First-principles data

When ZnBeSb₄ (P4₁, tetragonal) is calculated with r2SCAN meta-GGA, the formation energy is -0.03 eV/atom.
When Al₅Au₃Y₂ (Cmc2₁, orthorhombic) is calculated with r2SCAN meta-GGA, the formation energy is -0.72 eV/atom.
When Sn₂TlBr₅ (P2₁/c, monoclinic) is calculated with r²SCAN+rVV10, the formation energy is -0.88 eV/atom.
We ran r²SCAN+U on Nb₂CoO₆ (P4₂/mnm, tetragonal) and found that its formation energy is -2.64 eV/atom.
When Ca2V2O7 (C2/m) is calculated with r²SCAN+U, the formation energy is -2.92 eV/atom. As measured, Ca2V2O7 (P-1) has a formation enthalpy of -3083 kJ/mol, or -2.905 eV/atom (298 K, Kubaschewski's thermochemical tables).
We ran r²SCAN+rVV10 on Bi₃In₄Sb (P4mm, tetragonal) and found that its formation energy is -0.03 eV/atom.
When Ti₂BeO₃ (P6̄2m, hexagonal) is calculated with r²SCAN+U, the formation energy is -2.55 eV/atom.
We ran r2SCAN meta-GGA on Ag2AuPSe4 (Pmn21) and found that its formation energy is -0.10 eV/atom.
When TaK₃SeS₃ (R3c, rhombohedral) is calculated with r²SCAN+rVV10, the formation energy is -1.43 eV/atom.
When RbBrCl₂ (P6₃/mmc, hexagonal) is calculated with HSE06+D3, the formation energy is -1.13 eV/atom. Experiment gives RbBrCl2 (phase not stated) a formation enthalpy of -116.2 kcal/mol (298 K).
We ran r²SCAN+rVV10 on Zn₄Sb₂Te₃ (P222₁, orthorhombic) and found that its formation energy is -0.33 eV/atom.
When Hg₃As₄O₈ (P2/c, monoclinic) is calculated with r²SCAN+rVV10, the formation energy is -0.90 eV/atom.
When BiIn2Se4 (Imma) is calculated with r²SCAN+rVV10, the formation energy is -0.51 eV/atom.
We ran r2SCAN meta-GGA on MoTaTiHf (F4̄3m, cubic) and found that its formation energy is 0.15 eV/atom.
When Gd3PS3 (Pm-3m) is calculated with r2SCAN meta-GGA, the formation energy is -2.08 eV/atom.
We ran HSE06 hybrid DFT on MgRbAsO₄ (P2₁/m, monoclinic) and found that its formation energy is -1.99 eV/atom.
When Ga₃₀Au₅Y₄Pr (P4/m, tetragonal) is calculated with r2SCAN meta-GGA, the formation energy is -0.35 eV/atom.
We ran r2SCAN meta-GGA on TaTi₂Sc₇N₁₀ (C2/m, monoclinic) and found that its formation energy is -2.06 eV/atom.
When MgMnTi2O6 (R3) is calculated with r²SCAN+U, the formation energy is -3.04 eV/atom.
We ran r²SCAN+rVV10 on In₇Ni₉Se₄ (R3̄m, rhombohedral) and found that its formation energy is -0.31 eV/atom.
When NaSm3SiS7 (P63) is calculated with HSE06 hybrid DFT, the formation energy is -1.82 eV/atom.
When PbCaSe₂ (R3̄m, rhombohedral) is calculated with r²SCAN+rVV10, the formation energy is -1.48 eV/atom.
When Ti9Ge2N8 (P-3m1) is calculated with r2SCAN meta-GGA, the formation energy is -1.68 eV/atom.
When CuZn2AlTe4 (I-42m) is calculated with r²SCAN+rVV10, the formation energy is -0.47 eV/atom.
When SnMgTl₂Te₄ (I4̄2m, tetragonal) is calculated with r²SCAN+rVV10, the formation energy is -0.51 eV/atom.
We ran r2SCAN meta-GGA on WYB₄ (Cmmm, orthorhombic) and found that its formation energy is -0.63 eV/atom.
When MgLuLi₄P₃ (R3m, rhombohedral) is calculated with r²SCAN+rVV10, the formation energy is -1.02 eV/atom.
We ran r2SCAN meta-GGA on Ni2MnS3 (P63/mmc) and found that its formation energy is -0.67 eV/atom.
We ran r²SCAN+rVV10 on CsPrZnSeS2 (Cmcm) and found that its formation energy is -1.69 eV/atom.
We ran HSE06 hybrid DFT on ZrCuSiAs-type LaZnAsO (P4/nmm) and found that its formation energy is -2.01 eV/atom.
When CaTl₄Te₃ (I4/mcm, tetragonal) is calculated with r²SCAN+rVV10, the formation energy is -0.73 eV/atom.
We ran DFT (PBEsol) on Re4RuAl3 (P4/mmm) and found that its formation energy is -0.34 eV/atom.